GW (G₀W₀@PBE) predicts that WMoSe4 (P-6m2) (+2.25% biaxial strain in the (0001) plane, other dimensions held) has a calculated VBM–CBM gap of 1.16 eV. Experiment gives Mo0.5W0.5Se2 (monolayer, P63/mmc) an optical gap of 1.57 eV (monolayer, 300 K, photoluminescence).
PBE+D3(BJ) gives ZnCl2 (R-3m) a lowest zone-center optical phonon frequency (negative if imaginary) of 120.2 cm⁻¹, a ⟨ε∞⟩ of 3.560, a directionally averaged long-wavelength refractive index of 1.887 and a birefringence Δn (ne − no) of -0.203. In experiments on ZnCl2 (phase not stated), the refractive index is 1.681 (at 589 nm).
PBE gives Ir1 O4 Pt1 (Pmmm) a maximum distance from Pt to its first-shell neighbors of 2.032 angstrom.
r²SCAN predicts that CdZn9 (Amm2) (+1.5% biaxial strain in the (001) plane) has a length of lattice vector a of 4.511 angstrom, a unit-cell edge length b of 2.818 angstrom, a c-axis length of 23.84 angstrom, a mass per unit volume of 7.679 g/cc, a nearest-neighbor distance averaged over all atoms of 2.701 angstrom and a shortest Zn–neighbor distance in the first coordination shell of 2.674 angstrom.
PBE gives B4 Mn1 V1 (Pmmm) a magnetic moment per atom of 0.27 μB per atom.
PBE+D3(BJ) gives Mo1 Se2 Te2 W1 (P3m1) (+2.25% biaxial strain in the (0001) plane) (remark: doubtful) an electron effective mass of 0.54 m0.
PBE predicts that Ru2RhNi (P3m1) has a formation energy of 0.04 eV atom⁻¹.
PBE gives Co1 Fe1 Ni1 (P3m1) (+2.4% shear strain between [0001] and [1-100]) a magnetic moment per atom of 1.61 μB per atom. Measurements on unstrained Fe0.3333Co0.3333Ni0.3333 (alloy, Fm-3m) find a saturation moment per atom of 1.7 μB (5 K, SQUID magnetometry).
MACE-MPA-0 (machine-learned potential) gives Ge1 Ti1 W1 (P-62m) (+1% biaxial strain in the (11-20) plane, other dimensions held) a ΔE vs. the undeformed cell of 4.108 meV/atom and a ⟨σ∥⟩ (tension positive) of 4.050 GPa.
r²SCAN predicts that Mo3 N4 Nb1 (P2/m) (on the lattice of HfMo3N4) has a DOS within ~0.2 eV of EF of 0.475 states/eV per atom.
Stillinger-Weber (force field) predicts that Hg5 S4 Te1 (I-4m2) has a single-crystal elastic constant C44 of 25.74 GPa, an isotropic Poisson ratio (VRH) of 0.352, a longitudinal sound velocity vl (polycrystalline) of 3.353 km/s, an isotropic aggregate VS of 1.601 km/s and an elastic Debye temperature θD of 179.6 K.
PBE gives a two-dimensional crystal of S1 Se1 Zr1 (+1% biaxial strain in its plane) (remark: doubtful) a CBM depth below vacuum of 5.15 eV.